crystal; symmetry; system; theory; remark; ΔE_f [eV per atom]; experiment
orthorhombic Fe2La2SnZn3; No. 63; -; GGA-PBE; -; -0.18; -
RuSi; F-43m; -; PET-OMat-S (machine-learned potential); -; 0.30; RuSi (phase not stated): formation enthalpy = -67 kJ/mol (298 K)
hexagonal CuO2Zn; No. 187; -; GGA-PBE; -; -0.86; -
PbSnSSe; Pmm2; -; GGA-PBEsol; -; -0.48; -
MgZnO2; P3m1; -; PW91; -; -2.14; -
orthorhombic Al2Cu3Fe; No. 62; -; GGA-PBE; -; -0.14; -
monoclinic ordered NiGe0.125Si0.875; No. 6; -; GGA-PBEsol; -; -0.56; -
trigonal CdCuGaO3; No. 156; -; r²SCAN; -; -1.17; -
cubic zirconium disulphide; No. 205; -; r²SCAN; -; -1.56; ZrS2 (P-3m1): formation enthalpy = -576.9 kJ/mol (at 298 K)
In2SeS; P-6m2; -; PET-MAD-S 1.6+D3(BJ) (machine-learned potential); -; -0.71; -
tetragonal indium orthoniobate; No. 119; -; GGA-PBE; -; -2.12; -
CaC2-II; C2/c; -; r²SCAN; -; -0.22; CaC2 (C11, I4/mmm): formation enthalpy = -59.8 kJ/mol (298 K)
trigonal ordered Hg0.5Zn0.5S0.75Se0.25; No. 156; -; GGA-PBE; -; -0.46; -
tetragonal Hf2NbO8V; No. 82; -; TPSS; doubtful: it includes the strain energy of another functional's geometry; -2.96; -
hexagonal MoReSe4; No. 187; -; PBE+D3(BJ); -; -0.38; -
VNbO4; Cmmm; -; GGA-PBEsol; -; -2.59; -
HfOS; P213; -; MACE-MPA-0 (machine-learned potential); -; -2.66; -
tetragonal O2SnZn; No. 99; -; SCAN; doubtful: it includes the strain energy of another functional's geometry; -1.25; -
cubic Heusler Mn3Ge; Fm-3m; -; AM05; doubtful: it includes the strain energy of another functional's geometry; -0.11; -
orthorhombic Al9NbTa2; No. 69; -; GGA-PBE; -; -0.36; -
monoclinic ordered ZnGa0.5Al1.5O4; No. 8; -; GGA-PBE; -; -2.27; -
Cs3Bi; P63/mmc; -; PET-MAD-S 1.6 (machine-learned potential); -; -0.43; -
Mg2Cd2ZnHgTe6; P1; -; LDA; -; -0.48; -
monoclinic ordered NbAs0.25P0.75; No. 8; -; PET-MAD-S 1.6 (machine-learned potential); -; -1.03; -
cubic Co4TaW; No. 216; ferromagnetic; PW91; doubtful: it includes the strain energy of another functional's geometry; -0.08; -
hexagonal As4IKO6; No. 191; -; GGA-PBE; -; -1.27; -
rhombohedral Cu3Ni3Sn2; No. 160; -; r²SCAN; -; -0.02; -
trigonal ordered In0.5Al0.5YN2; No. 156; P3m1-type order, 20% pairs of dissimilar atoms; GGA-PBEsol; -; -1.05; -
tetragonal Fe7MnN2; No. 123; -; r²SCAN; doubtful: it includes the strain energy of another functional's geometry; -0.08; -
rhombohedral zinc tin trioxide; No. 155; -; LDA; doubtful: it includes the strain energy of another functional's geometry; -1.69; -
orthorhombic Ge2O8SiZr; No. 35; -; GGA-PBEsol; -; -2.31; -
TaS; P63/mmc; -; r²SCAN; -; -0.78; -